First-principles data

[HSE06 hybrid DFT] Ga2Al5As2Sb5 (R3m): theoretical VBM–CBM gap = 0.94 eV
[r2SCAN0] potassium indium fluoride (KInF3) (R3): theoretical VBM–CBM gap = 5.35 eV
[N12] NiCuAl2 (Cmme): theoretical VBM–CBM gap = 0.00 eV
[WC] gold antimonide (AuSb) (P21/m) (remark: doubtful: it relaxed to a cell whose proportions differ from the given one's by over 8%): theoretical VBM–CBM gap = 0.00 eV
[HSE06 hybrid DFT] Co2AsO6 (P-31m): theoretical VBM–CBM gap = 0.00 eV
[HSE12s] Zr2Pt2S7Se (Cm), at 4 GPa: theoretical VBM–CBM gap = 1.12 eV
[optB88-vdW] Ta2Ru3 (C2/m): theoretical VBM–CBM gap = 0.00 eV
[DFT (PBEsol)] Nb3Fe2Au (P4/mmm): theoretical VBM–CBM gap = 0.00 eV
[PBEsol+D3] CuAlS2 (P42/m), on the lattice of CuAlSe2: theoretical VBM–CBM gap = 2.94 eV; vs lab value: unstrained CuAlS2 (chalcopyrite, I-42d): band gap = 3.5 eV (direct)
[HSE06 hybrid DFT] Ga5N4As (R3m): theoretical VBM–CBM gap = 0.00 eV
[HSE06 hybrid DFT] Na3AlF6 (I4/mmm), at 20 GPa: theoretical VBM–CBM gap = 8.09 eV
[DFT-LDA] famatinite-type Cu3SbSe4: theoretical VBM–CBM gap = 0.00 eV; vs lab value: band gap = 0.29 eV (roughly, a direct gap, at room temperature, by diffuse reflectance, on a polycrystal)